{"formula": "MgTe", "sg": "P63/mmc", "case": "at 8 GPa", "xc": "HSE06@PBE", "calculated smallest direct gap [eV]": 1.368, "observed": "MgTe (F-43m) at ambient pressure: band gap = 3.67 eV (2 K)"}
{"formula": "marcasite-type ruthenium diantimonide", "sg": "Pnnm", "case": "+2.4% biaxial strain in the (001) plane", "xc": "LDA", "remark": "doubtful: the gap is so narrow that the bands may be crossed or inverted", "calculated band gap [eV]": 0.1, "observed": "unstrained RuSb2 (marcasite, Pnnm): band gap = 0.29 eV (single crystal, electrical resistivity)"}
{"formula": "ordered Cd₀.₅Zn₀.₅WO₄", "sg": "P2", "case": "+1.6% biaxial strain in the (100) plane", "xc": "PBEsol", "remark": "doubtful", "mean electron mass [electron masses]": 1.76}
{"formula": "TiPdGe", "sg": "P-62m", "case": "-3% biaxial strain in the (0001) plane", "xc": "PBE", "density of states within about 0.2 eV of the Fermi level [states/eV per atom]": 0.568}
{"formula": "WTiO₄", "sg": "Cmmm", "case": "+0.5% uniaxial strain along [001]", "xc": "MACE-MPA-0 (machine-learned potential)", "remark": "doubtful: it relaxed to a cell whose proportions differ from the given one's by over 8%", "energy relative to the unstrained cell [meV/atom]": 0.195, "uniaxial stress, positive in tension [GPa]": 1.039}
{"formula": "NaCl-type hafnium monocarbide", "case": "+3% biaxial strain in the (110) plane, other dimensions held", "xc": "AM05", "density of states within about 0.2 eV of the Fermi level [states/eV per atom]": 0.148}
{"formula": "AgInAsCl", "sg": "I2₁2₁2₁", "case": "+1% biaxial strain in the (001) plane", "xc": "PET-OMat-S (machine-learned potential)", "energy relative to the unstrained cell [meV/atom]": 0.781, "mean in-plane stress, positive in tension [GPa]": 0.431}
{"formula": "FeCoB₂", "sg": "Pmn2₁", "xc": "MACE-MPA-0 (machine-learned potential)", "remark": "without LO-TO splitting", "top optical phonon [cm⁻¹]": 709}
{"formula": "ordered Al₁.₅Ga₀.₅O₃", "sg": "R3", "xc": "PBEsol", "calculated band gap [eV]": 4.8, "observed": "Al1.5Ga0.5O3 (alloy, R-3c): band gap = 7.88 eV (film, XPS energy-loss onset)"}
{"formula": "SnSi₂", "sg": "Cm", "case": "+3.6% uniaxial strain along [100], other dimensions held", "xc": "PBEsol", "calculated band gap [eV]": 0.0}
{"formula": "ordered Mg₀.₃₇₅Zn₀.₆₂₅O", "sg": "Pm", "xc": "PW91", "remark": "doubtful: it includes the strain energy of another functional's geometry", "energy of formation [eV per atom]": -1.9}
{"formula": "Li₄CaCdGe₂", "sg": "R-3m", "case": "+2% biaxial strain in the (0001) plane, other dimensions held", "xc": "PBEsol", "density of states within about 0.2 eV of the Fermi level [states/eV per atom]": 0.258}
{"formula": "tetragonal silicon disulfide", "xc": "PBEsol", "calculated smallest direct gap [eV]": 3.006}
{"formula": "ordered HfS₀.₅Se₁.₅", "sg": "P3m1", "xc": "PBE+D3(BJ)", "elastic constant C33 [GPa]": 45.55, "elastic constant C44 [GPa]": 13.40, "Poisson's ratio (Hill average)": 0.209}
{"formula": "Ta4WC5", "sg": "R-3m", "case": "-0.75% biaxial strain in the (0001) plane", "xc": "PBE", "strain normal to the (0001) plane [%]": 0.632}
{"formula": "IrPb", "sg": "Pm-3m", "xc": "LDA", "density of states within about 0.2 eV of the Fermi level [states/eV per atom]": 1.390, "mean Fermi velocity [10⁵ m/s]": 3.463}